Computed values

## wurtzite AlN, at 10 GPa
MACE-MPA-0+D3(BJ) (machine-learned potential) results
C44: 122.9 GPa
experimental value: AlN (hexagonal, P63mc) at ambient pressure: C44 = 118 GPa (single crystal, 298 K)

## NbAlC2 (space group P6_3mc, hexagonal)
DFT-PBE results
bulk modulus B: 159 GPa

## ordered Na0.5Li0.5BaPdH3 (space group P-3m1, trigonal)
DFT-PBE results
cell parameter a: 5.970 angstrom
c: 6.024 angstrom
ρ_calc: 4.676 g/cm^3
average nearest-neighbor distance ⟨dNN⟩: 2.044 angstrom

## BaYPI2 (space group P-6m2, hexagonal), at 6 GPa
rVV10 results
V/N: 37.1 Å³/atom

## TaGaBa2O6 (space group P4/mmm, tetragonal)
MACE-MPA-0 (machine-learned potential) results
V/N: 13.8 Å³/atom

## Ta3ZrC4 (space group Pmm2, orthorhombic)
DFT (r2SCAN) results
density of states N(E) averaged over approximately EF ± 0.2 eV: 0.710 states/eV per atom

## Fe2BiInO6 (space group R3, rhombohedral)
revTPSS results
remark: doubtful: it includes the strain energy of another functional's geometry
E_f: -1.30 eV per atom

## GeSi2 (space group P-3m1), +1.2% biaxial strain in the (0001) plane
DFT-PBEsol results
wavenumber of the lowest-lying optical phonon at the Brillouin zone centre (negative if imaginary): 70.33 cm^-1

## rutile TiO2 (space group P42/mnm), +2.4% biaxial strain in the (001) plane, other dimensions held
Buckingham (force field) results
energy relative to the unstrained structure: 18.53 meV per atom
mean in-plane stress (negative in compression): 11.45 GPa

## SnSi5C6 (space group C2, monoclinic), at 5 GPa
DFT-PBEsol results
V/N: 10.9 Å³/atom

## IrCoPt2Si8 (space group R3m, rhombohedral)
PET-OMat-S (machine-learned potential) results
GH: 30.53 GPa
Hill-averaged Young's modulus: 85.86 GPa
C11: 199.9 GPa
C12: 114.6 GPa
C13: 135.5 GPa
C33: 208.5 GPa

## cubic SrTiO3 (space group Pm-3m), +1.5% uniaxial strain along [111]
DFT (LDA) results
remark: without LO-TO splitting
highest-frequency Γ mode without LO–TO splitting: 558 cm^-1
experimental value: unstrained SrTiO3 (cubic perovskite, Pm-3m): highest zone-centre phonon = 544 cm⁻¹ (single crystal, 300 K, infrared ellipsometry)

## ordered NiGe0.5Si0.5 (space group Pmm2, orthorhombic), +1.6% [001] uniaxial strain
DFT-PBEsol results
maximum distance from Ni to its first-shell neighbors: 2.705 angstrom
average transverse strain: -0.470 %

## NbRb3O8 (space group I-42m, tetragonal)
DFT-PBE results
remark: without LO-TO splitting
highest-frequency Γ mode without LO–TO splitting: 882 cm^-1
experimental value: highest zone-centre phonon = 838 cm⁻¹ (powder, Raman)

## TaW4CN4 (space group P-6m2), +2% biaxial strain in the (0001) plane
DFT-PBE results
cell parameter a: 2.963 angstrom
c: 14.21 angstrom
ρ_calc: 15.13 g/cm^3
average nearest-neighbor distance ⟨dNN⟩: 2.215 angstrom
shortest Ta nearest-neighbour distance: 2.241 angstrom
maximum distance from Ta to its first-shell neighbors: 2.241 angstrom

## PbGe5 (space group P3m1, trigonal)
MACE-MPA-0 (machine-learned potential) results
GH: 25.06 GPa
Hill-averaged Young's modulus: 65.44 GPa
C11: 93.51 GPa
C12: 38.30 GPa
C13: 35.13 GPa
C33: 101.8 GPa

## ordered PtS0.5Te0.5, two-dimensional (2D) nanosheet, +1% uniaxial strain along the shortest lattice vector, other dimensions fixed
DFT (r2SCAN) results
computed band gap: 0.00 eV

## Au7Ni (space group Fm-3m, cubic)
DFT (LDA) results
remark: doubtful
density of states N(E) averaged over approximately EF ± 0.2 eV: 0.386 states/eV per atom

## RhLi (space group P-6m2, hexagonal), -3% biaxial strain parallel to (0001)
SevenNet-l3i5 (machine-learned potential) results
wavenumber of the lowest-lying optical phonon at the Brillouin zone centre (negative if imaginary): 104.8 cm^-1

## ordered W0.25Mo0.75S1.5Se0.5 (space group Pm, monoclinic), -0.5% [010] uniaxial strain
GFN1-xTB (tight binding) results
remark: doubtful: it relaxed to a cell whose proportions differ from the given one's by over 8%
V/N: 17.9 Å³/atom

## CuSe (space group F-43m, cubic), at the lattice parameters of CuS
DFT (r2SCAN) results
density of states N(E) averaged over approximately EF ± 0.2 eV: 0.634 states/eV per atom
average band velocity magnitude at EF: 6.458 10⁵ m/s
C11: 147.7 GPa
C12: 156.4 GPa
C44: 1.88 GPa

## ZnK6Se4 (space group P6_3mc, hexagonal), -0.75% biaxial strain parallel to (0001)
DFT-PBE results
V/N: 33.1 Å³/atom

## CoVSi (space group F-43m, cubic)
PET-OMat-S (machine-learned potential) results
E_f: -0.54 eV per atom

## CdPd2Gd2 (space group P4/mbm, tetragonal)
PBE+U results
V/N: 23.1 Å³/atom